Task: estimate the DFT-LDA result for PdPb₂ (space group #140) ((001) biaxial strain, ε = +0.5%).
Answer: density of electronic states g(E) within roughly 0.2 eV on either side of the Fermi level 0.502 states/eV per atom

Task: estimate the GGA-PBEsol result for L12 MnPd3 (space group Pm-3m).
Answer: magnetization M 1.12 μ_B/atom

Task: estimate the HSE06@PBE result for BeZnO2 (space group Pmn21) (-1% biaxial strain in the (001) plane).
Answer: computed E_g (direct) 4.106 eV

Task: estimate the WC result for NiAs-type MgTe (space group P63/mmc) (remark: doubtful: it includes the strain energy of another functional's geometry).
Answer: energy difference ΔE with respect to the wurtzite phase -18.55 meV/atom

Task: estimate the GGA-PBE result for ordered W₀.₅Mo₀.₅GeSi (space group #65) (sheared by +0.75% between the [100] and [010] axes).
Answer: density of electronic states g(E) within roughly 0.2 eV on either side of the Fermi level 0.164 states/eV per atom, E_strain 0.441 meV/atom and shear component of the stress tensor 1.274 GPa

In the lab, Ga2AlN3 (alloy, P63mc) shows a band gap of 4.09 eV (film, photoluminescence peak).
Q: What does PBE0@PBE give for Ga₂AlN₃ (space group #9) ((001) biaxial strain, ε = -3%)?
A: The computed energy gap is 4.48 eV.

Q: What does rev-vdW-DF2 give for Ge₂C₃ (space group #160)?
A: The formation enthalpy is 0.79 eV/atom.

Task: estimate the GGA-PBE result for SrPbTi2O6 (space group P4/mmm) (remark: doubtful).
Answer: electron effective mass 0.65 m_0

Task: estimate the GGA-PBEsol result for BaAg₄La (space group #216).
Answer: density of electronic states g(E) within roughly 0.2 eV on either side of the Fermi level 0.837 states/eV per atom

Q: What does HSE06@PBE give for ordered CdS₀.₂₅Te₀.₇₅ (space group #115)?
A: The computed energy gap is 1.20 eV.

Task: estimate the PET-OMAD-S (machine-learned potential) result for In₂CH₂ (space group #119) (using the Y₂CH₂ cell parameters) (remark: without LO-TO splitting).
Answer: highest optical phonon frequency at Γ 766 cm-1

In experiments on GeO2 (amorphous, vitreous), the Young's modulus is 45 GPa (77 K). In experiments on GeO2 (tetragonal, P42/mnm), the shear modulus is 150 GPa.
Q: What does GGA-PBE give for α-cristobalite GeO₂ (space group #92)?
A: The hole effective mass (harmonic mean over directions) is 2.946 m_0, the polycrystalline shear modulus in the Voigt-Reuss-Hill approximation is 23.71 GPa, the E_VRH is 48.62 GPa, the elastic tensor component C11 is 44.34 GPa, the elastic tensor component C12 is -0.19 GPa and the elastic tensor component C13 is 7.30 GPa.

Q: What does optB88-vdW give for monoclinic Sr₂ZnWO₆ (remark: doubtful)?
A: The electron effective mass is 1.99 m_0.

Q: What does GGA-PBE give for Mn2SeTe (space group P-6m2) (-1.6% biaxial strain in the (0001) plane)?
A: The magnetization M is 0.00 μ_B/atom.

Q: What does HSEsol give for Na12Au2CuAgO8 (space group Amm2) (-2% biaxial strain in the (001) plane)?
A: The computed E_g (direct) is 2.994 eV.

Task: estimate the MACE-MPA-0 (machine-learned potential) result for Ta₂NbAl₆ (space group #21).
Answer: V/N 16.7 A^3/atom

Task: estimate the GGA-PBE result for ordered Ga₀.₅Al₀.₅N (space group #156) (-0.75% strain applied along the [0001] axis).
Answer: ⟨ε_⊥⟩ 0.143 %

Task: estimate the HSE06@PBE result for Cd₂ZnTe₃ (space group #8) (-0.5% strain applied along the [001] axis).
Answer: computed E_g (direct) 1.313 eV

Q: What does GGA-PBEsol give for TiPt₂PdSi₄ (space group #6) ((001) biaxial strain, ε = -4.5%)?
A: The density of electronic states g(E) within roughly 0.2 eV on either side of the Fermi level is 0.573 states/eV per atom.

Q: What does GGA-PBEsol give for Ta₂W₂Mo₃ (space group #12) ((001) biaxial strain, ε = -1.6%)?
A: The V/N is 15.8 A^3/atom.

Q: What does r2SCAN meta-GGA give for a two-dimensional (2D) nanosheet of HfTaSe₄ (+2% in-plane uniaxial strain perpendicular to the shortest lattice vector)?
A: The workfunction is 4.95 eV.

Q: What does GGA-PBE give for Ga₃AlIn₂N₆ (space group #157) (remark: doubtful: it includes the strain energy of another functional's geometry)?
A: The formation enthalpy is -0.53 eV/atom.

Task: estimate the PET-OMat-S (machine-learned potential) result for Co₃Pd (space group #25).
Answer: formation enthalpy 0.06 eV/atom

Task: estimate the SevenNet-0 (machine-learned potential) result for RuNi3Ge3Si (space group Pm) (+1.2% biaxial strain in the (001) plane) (remark: doubtful: it relaxed to a cell whose proportions differ from the given one's by over 8%).
Answer: E_strain 1.494 meV/atom and mean in-plane stress (negative in compression) 1.397 GPa

Task: estimate the PW91 result for a two-dimensional (2D) nanosheet of Ge₂P₂Te.
Answer: workfunction 4.98 eV

Task: estimate the LAK result for ordered PbZr₀.₅Ti₀.₅O₃ (space group #123) (pressurized to 7.5 GPa).
Answer: hole effective mass (harmonic mean over directions) 0.493 m_0

Q: What does GGA-PBEsol give for Sc₃Si₂Cl (space group #164)?
A: The theoretical density is 3.178 g cm⁻³, the nearest-neighbor distance averaged over all atoms is 2.654 Å, the unit-cell edge length a is 3.788 Å, the c is 9.525 Å and the mean Si-site bond distance (CN = 6) is 2.649 Å.

Q: What does GGA-PBEsol give for ordered Hf₀.₅Zr₀.₅O₂ (space group #11)?
A: The electron effective mass is 0.85 m_0.

Task: estimate the GGA-PBEsol result for TiSnO4 (space group Cmmm).
Answer: theoretical density 5.651 g cm⁻³, nearest-neighbor distance averaged over all atoms 1.980 Å, unit-cell edge length a 6.633 Å, cell length b 6.653 Å, c 3.071 Å and mean Sn-site bond distance (CN = 6) 2.061 Å

Q: What does GFN1-xTB (tight binding) give for Ti₃MoS₈ (space group #187) (+1.6% strain applied along the [112̄0] axis)?
A: The V/N is 17.5 A^3/atom.

Q: What does r2SCAN meta-GGA give for Pt2CoPdSi8 (space group R-3m) (remark: doubtful: it includes the strain energy of another functional's geometry)?
A: The formation enthalpy is -0.35 eV/atom.

When unstrained CoO (Fm-3m) is measured, the density is 6.5 g/cm³ (298 K).
Task: estimate the GGA-PBEsol result for CoO (space group #160) ((0001) biaxial strain, ε = -3%).
Answer: unit-cell edge length a 3.045 Å, c 7.693 Å, theoretical density 6.043 g cm⁻³, nearest-neighbor distance averaged over all atoms 1.857 Å and out-of-plane strain ε_⊥ for the (0001) orientation 3.474 %